crystal; symmetry; system; method; atomic volume [Å^3/atom]; experiment
CsCl-type AgLi; -; +1% uniaxial strain along [110]; GGA-PBEsol; 15.1; unstrained AgLi (Pm-3m): volume 15.90 Å³/atom (diffraction)
CoRh; Fd-3m; -; GGA-PBE; 12.8; -
GeBi2Sb2Te7; P-3m1; -1.2% biaxial strain in the (0001) plane; rev-vdW-DF2; 32.0; -
Zr3SrCa2O9; P4/mmm; -; rigid-ion Morse (force field); 14.1; -
MnSbO3; R3m; -3% biaxial strain in the (0001) plane; MACE-MPA-0 (machine-learned potential); 12.7; -
SnZnSe2; P-6m2; -; r2SCAN+rVV10; 30.4; -
NbTaO5; C2/m; -3.6% uniaxial strain along [010]; r²SCAN; 13.5; -
C11b molybdenum disilicide; -; -1.5% biaxial strain in the (110) plane; MACE-MPA-0 (machine-learned potential); 13.3; unstrained MoSi2 (I4/mmm): volume 13.42 Å³/atom (diffraction)
AlIn2As3; P3m1; -; GGA-PBEsol; 26.4; -
Hf3ZrO8; Amm2; +0.75% biaxial strain in the (010) plane; GGA-PBEsol; 11.0; -
titanium aluminide; P-6m2; +0.8% biaxial strain in the (11-20) plane; r²SCAN; 16.6; -
AlGaP2; P-4m2; at 1.5 GPa; GFN1-xTB (tight binding); 21.5; -